DFT results

Within PBE, Pb2ZrSnO6 (space group I4mm) is found to have an E_f of -2.0 eV/atom.
Within PBE, Ba1 Ca1 O6 Ti2 (space group Imm2) (-3% strain applied along the [100] axis) (remark: doubtful) is found to have a distance from Ti to its farthest first-shell neighbor of 2.146 Å.
Within PBEsol, Ca2 Se3 Si2 Te3 (space group Cm) is found to have a calculated band gap of 0.0 eV.
Within PBE, ZrO2 (space group P42/nmc) (-3% biaxial strain in the (100) plane) is found to have an electron band mass of 0.77 m_e.
F7 Mn1 Sr1 Zn1 (space group C2) was studied in r²SCAN, where its net spin moment equals 0.4 Bohr magnetons per atom.
FeSb3 (space group Im-3) was studied in r²SCAN, where its mean atomic volume equals 24 Å^3/atom.
Within LDA, As1 Ru2 Se1 (space group Pmm2) is found to have a lowest zone-centre optic mode frequency (negative when imaginary) of 53.95 cm⁻¹.
alpha-quartz SiO2 (space group P3221) was studied in MS2, where its mean atomic volume equals 13 Å^3/atom. In experiments on SiO2 (P3221), the volume is 12.54 Å³/atom (diffraction).
Al1 Ga3 La2 Ni2 (space group Amm2) (+3% (010) biaxial strain) was studied in PBE, where its mean density of states in a window of roughly ±0.2 eV centred on EF equals 0.741 states/eV per atom, its E_strained − E_unstrained equals 18.70 meV per atom and its direction-averaged in-plane stress σip (positive for tension) equals 4.478 GPa.
Within PBE+D3(BJ), Re1 Se3 Ta1 Te1 (space group P3m1) (pressurized to 6 GPa) (remark: doubtful) is found to have a maximum local spin moment of 0.000 μB.
Cd1 Li2 O4 Si1 (space group C2/m) (+1.2% (001) biaxial strain) was studied in PBE, where its electron band mass equals 0.41 m_e.
Cl2 Cr1 N2 V1 (space group P-6m2) was studied in rev-vdW-DF2 (remark: not the ground state), where its unit-cell edge length a equals 3.214 Å, its lattice constant c equals 10.48 Å, its volumetric mass density equals 3.573 g/cm^3 and its mean distance to the closest neighbouring atom equals 2.062 Å.